Computed values

- Sc3ReSi3 (space group No. 62): DFT (r2SCAN) volume 17.2 Å³ per atom
- Ge2P2S6 (space group No. 7): r2SCAN+rVV10 magnetic moment 0.00 μB per atom
- Cu4GeP8 (space group I41/a), (231) surface: r2SCAN+rVV10 surface energy 1.04 J/m²
- Mn8Co (space group No. 139): DFT (r2SCAN) shear modulus 66 GPa, Young's modulus 161 GPa
- BaTe2O6 (space group No. 63): evGW0 theoretical band gap 4.24 eV
- MgNiIn (space group No. 70): DFT (PBEsol) magnetic moment 0.00 μB per atom
- Ag3Sn3Ge2P6 (space group I-43m), (411) surface: DFT (r2SCAN) (remark: perhaps lowered by a distortion) surface energy 0.74 J/m²
- Eu3V2O7 (space group No. 139): DFT (r2SCAN) (remark: the magnetic order is undecided) magnetic moment 0.56 μB per atom
- Cu2CdSnTe4 (space group No. 121): r2SCAN+rVV10 volume 29.8 Å³ per atom
- AlTaO4 (space group C2/m): DFT (r2SCAN) density 6.41 g/cm³, energy above competing phases 10 meV/atom, cohesive energy 7.00 eV/atom; vs experimental value: AlTaO4 (alumotantite, Pbcn): density 7.47 g/cm³
- ordered Hf0.5Ti0.5Pd3 (space group No. 194): DFT (r2SCAN) magnetic moment 0.00 μB per atom
- ZrCoIn (space group No. 51): r2SCAN+rVV10 largest atomic moment 1.20 μB, magnetisation 0.00 T, size of the spin polarisation at Fermi level 0.00 %, lead of parallel spins over the best other order -42 meV per magnetic atom
- TiTaSb (space group I4/mmm): DFT (LDA) shear modulus 39 GPa, Young's modulus 107 GPa
- In24Al7BN32 (space group No. 1): r2SCANh magnetic moment 0.00 μB per atom
- CaGa2S4 (space group Cccm): r2SCAN+rVV10 magnetic moment 0.00 μB per atom
- C15 YIr2 (space group No. 227): r2SCAN+rVV10 formation energy -0.85 eV per atom; vs experimental value: formation enthalpy -178 kJ/mol, or -0.616 eV per atom (give or take 0.029, by direct-synthesis calorimetry)
- Ti2Ta4Nb5 (space group P-1): r2SCAN+rVV10 magnetic moment 0.00 μB per atom
- Pb2UTeO8 (space group No. 14): r2SCAN+rVV10 shear modulus 46 GPa, Young's modulus 118 GPa
- Hf2Bi (space group No. 139): r2SCAN+rVV10 magnetic moment 0.00 μB per atom
- Pd5Te7 (space group No. 12): r2SCAN+rVV10 shear modulus 15 GPa, Young's modulus 42 GPa
- BaAu2 (space group No. 191): DFT (r2SCAN) bulk modulus 51 GPa
- NbCoRu(103) surface (space group No. 74): DFT (r2SCAN) work function 4.45 eV
- Mn2GeSe4 olivine(100) surface: r2SCAN+rVV10 semilocal electron affinity 5.07 eV, semilocal ionisation energy 5.58 eV
- Zr2Be2Pb (space group No. 65): DFT (r2SCAN) bulk modulus 106 GPa